At the MACE-MPA-0 (machine-learned potential) level, Lu<sub>6</sub>Pb<sub>3</sub>O<sub>2</sub> in I4/mmm, #139 shows a formation energy of -1.38 eV per atom. At the LDA level, Mg<sub>2</sub>CdZnSe<sub>4</sub> in Pmm2, #25 shows a formation energy of -0.90 eV per atom. At the r2SCAN level, Sr<sub>3</sub>SSe<sub>2</sub> in Immm, #71 shows a formation energy of -2.40 eV per atom. According to rVV10, AuSbF<sub>6</sub> in R-3, #148 (remark: doubtful: it includes the strain energy of another functional's geometry) has a formation energy of -1.84 eV per atom. At the optB88-vdW level, IrGe in R-3m (remark: doubtful: it includes the strain energy of another functional's geometry) shows a formation energy of 0.03 eV per atom. In the lab, IrGe (Pnma) shows a formation enthalpy of -66.21 kJ/mol (direct synthesis calorimetry). At the r2SCAN level, CuSnAsTe in R3m, #160 shows a formation energy of -0.14 eV per atom. According to SOGGA, Sc6TeO12 in R-3 has a formation energy of -3.12 eV per atom. According to HSE06, ordered Ge<sub>0.5</sub>Si<sub>0.5</sub>O<sub>2</sub> in C222<sub>1</sub>, #20 has a formation energy of -2.29 eV per atom. At the PET-OMat-S (machine-learned potential) level, Mg<sub>5</sub>ScPd<sub>3</sub>Zn<sub>3</sub> in Imm2, #44 shows a formation energy of -0.45 eV per atom. According to LDA, Cu<sub>2</sub>HgGeSe<sub>3</sub>Te in Cm, #8 has a formation energy of -0.10 eV per atom. According to HSE06, InB<sub>3</sub>P<sub>2</sub>Sb<sub>2</sub> in P-4m2, #115 has a formation energy of 0.17 eV per atom. According to PBEsol, silica (SiO<sub>2</sub>) in P6<sub>3</sub>22, #182 has a formation energy of -2.85 eV per atom. Measurements on SiO2 (alpha quartz, P3121) find a formation enthalpy of -910.7 kJ/mol (single crystal, 298.15 K). According to RPA@r²SCAN, Ni2CuAl3 in P-3m1 has a formation energy of -0.49 eV per atom. According to r2SCAN, dihafnium nitride (Hf<sub>2</sub>N) in R-3m, #166 has a formation energy of -1.26 eV per atom. At the MS2 level, LaRu<sub>2</sub>Ga<sub>2</sub>B in P4/mmm, #123 shows a formation energy of -0.62 eV per atom. At the MS1 level, TaTi3Si2Ge2 in Pmmm (remark: doubtful: it includes the strain energy of another functional's geometry) shows a formation energy of -0.39 eV per atom. According to r2SCAN, GaAl3As2Sb2 in Cm has a formation energy of -0.39 eV per atom. At the LDA level, Ag<sub>2</sub>SiS<sub>3</sub> in C2/c, #15 (remark: doubtful: it includes the strain energy of another functional's geometry) shows a formation energy of -0.34 eV per atom. According to HSE06, PbAl2ZrO6 in P-3m1 (remark: doubtful: it includes the strain energy of another functional's geometry) has a formation energy of -2.62 eV per atom. According to r²SCAN+SOC, KLi<sub>4</sub>NBr<sub>2</sub> in R-3m, #166 (remark: doubtful: it includes the strain energy of another functional's geometry) has a formation energy of -1.15 eV per atom. According to MACE-MPA-0 (machine-learned potential), Y<sub>5</sub>AlSb<sub>6</sub> in R3, #146 has a formation energy of -0.72 eV per atom. According to PET-OMAD-S+D3(BJ) (machine-learned potential), Mo<sub>3</sub>S<sub>3</sub>Se<sub>2</sub>Te in P3m1, #156 has a formation energy of -0.80 eV per atom. At the LDA level, MgNiCuZn in F-43m shows a formation energy of -0.16 eV per atom. At the mBEEF level, Mo<sub>2</sub>Ru<sub>2</sub>CN in Imm2, #44 (remark: doubtful: it includes the strain energy of another functional's geometry) shows a formation energy of 0.19 eV per atom.